| Crystal | Symmetry | Case | Theory | Remark | Result | expt. |
|---|---|---|---|---|---|---|
| Al₂NP | #160 | -0.5% uniaxial strain along [1-100] | DFT (LDA) | without LO-TO splitting | top zone-centre optical mode 651 cm-1 | - |
| LuReNiAl | #216 | +3.6% biaxial strain in the (001) plane, other dimensions held | DFT-PBEsol | - | electronic density of states near the Fermi level (within about 0.2 eV) 0.863 states/eV per atom; strain-induced change in total energy 37.06 meV/atom; mean in-plane normal stress in the tension-positive convention 9.932 GPa | - |
| Ti2PtPdSi4 | Pm | +2% uniaxial strain along [010], other dimensions held | rev-vdW-DF2 | - | electronic density of states near the Fermi level (within about 0.2 eV) 0.428 states/eV per atom | - |
| GeSnO4 | Cmmm | - | rigid-ion Morse (force field) | - | average volume per atom 10.6 Å³/atom | - |
| GeSb₂Se₂Te₂ | #119 | - | DFT (r2SCAN) | - | formation energy from the elements -0.04 eV atom⁻¹ | - |
| Ge3Si2 | R-3m | -1.2% biaxial strain in the (0001) plane | DFT (r2SCAN) | - | strain-induced change in total energy 4.121 meV/atom; mean in-plane normal stress in the tension-positive convention -2.558 GPa | - |
| Fe₆CoNi | #38 | +1% biaxial strain in the (001) plane, other dimensions held | DFT-PBEsol | - | ⟨dNN⟩ 2.417 Å; shortest bond length from Ni to its first coordination sphere 2.424 Å; d_max from Ni to its first coordination shell 2.473 Å | - |
| bismuth oxyselenide | #139 | - | DFT-PBEsol | - | single-crystal elastic constant C33 126.2 GPa; single-crystal elastic constant C44 19.48 GPa; isotropic Poisson ratio (VRH) 0.324; longitudinal acoustic velocity (polycrystalline average) 3.731 km s⁻¹; polycrystalline transverse sound velocity 1.905 km s⁻¹; θD^el 241.4 K | Poisson's ratio = 0.36, longitudinal speed of sound = 3541 m/s, transverse speed of sound = 1637 m/s |
| rock-salt barium oxide | #225 | - | HSE06@PBE | - | calculated E_gap 3.49 eV | band gap = 4.2 eV (single crystal) |
| cubic Sr2NiWO6 | Fm-3m | -0.8% biaxial strain in the (111) plane | DFT-PBEsol | - | maximum site-projected spin moment 1.604 μB; strain-induced change in total energy 1.546 meV/atom; mean in-plane normal stress in the tension-positive convention -2.323 GPa | unstrained Sr2NiWO6 (tetragonal B-site ordered double perovskite, I4/m): ordered moment = 1.9 μB (for Ni, 1.5 K, neutron powder diffraction) |
| ordered In₀.₅Sc₀.₅N | #156 | - | DFT-PBEsol | - | effective mass of electrons 0.20 m₀ | - |
| PrFe₂GaBi | #107 | - | DFT (LDA) | - | calculated density 9.540 g/cm^3; ⟨dNN⟩ 2.520 Å; a-axis lattice constant 4.130 Å; lattice parameter c 10.84 Å; average distance from the Bi site to its 4 nearest neighbors 2.542 Å | - |
| Y2Mg3Cd5 | Amm2 | - | PET-MAD-S 1.6 (machine-learned potential) | - | average volume per atom 24.2 Å³/atom | - |
| W2MoReS8 | P3m1 | - | LAK | - | calculated E_gap 0.00 eV | - |
| PbPSe₃ | - | 2D slab | HSE06@PBE | - | E_vac − E_CBM 3.75 eV | - |
| Li₂Cd₂NP | #160 | - | DFT-PBE | doubtful: it includes the strain energy of another functional's geometry | formation energy from the elements -0.14 eV atom⁻¹ | - |
| cubic lead titanate | #221 | - | DFT-PBEsol | doubtful | lowest zone-center optical phonon frequency (negative if imaginary) -146.9 cm-1 | - |
| Cd₃SeTe₂ | #119 | - | DFT-PBE | - | calculated E_gap 0.53 eV | - |
| Y₄AgHg₂In | #166 | - | DFT-PBEsol | - | single-crystal elastic constant C33 122.8 GPa; single-crystal elastic constant C44 24.99 GPa; isotropic Poisson ratio (VRH) 0.331; longitudinal acoustic velocity (polycrystalline average) 3.605 km s⁻¹; polycrystalline transverse sound velocity 1.810 km s⁻¹; θD^el 208.1 K | - |
| HfZrGeSiO₈ | #82 | - | DFT (LDA) | doubtful | mh* (harmonic average over directions) 1.514 m₀ | - |
| SrAl₂HfO₆ | #121 | - | AM05 | - | mh* (harmonic average over directions) 0.983 m₀ | - |
| CdZn₂Te₃ | #20 | +2.25% biaxial strain in the (100) plane | PET-OMAD-S+D3(BJ) (machine-learned potential) | - | strain-induced change in total energy 4.832 meV/atom; mean in-plane normal stress in the tension-positive convention 1.144 GPa | - |
| niobium ditelluride | - | 2D slab | DFT-PBE | - | electronic density of states near the Fermi level (within about 0.2 eV) 1.047 states/eV per atom; mean 2D Young's modulus 53.74 N/m | - |
| Ba2LaSbO6 | R-3 | +2% biaxial strain in the (0001) plane | PET-OMat-S (machine-learned potential) | - | average volume per atom 17.0 Å³/atom | - |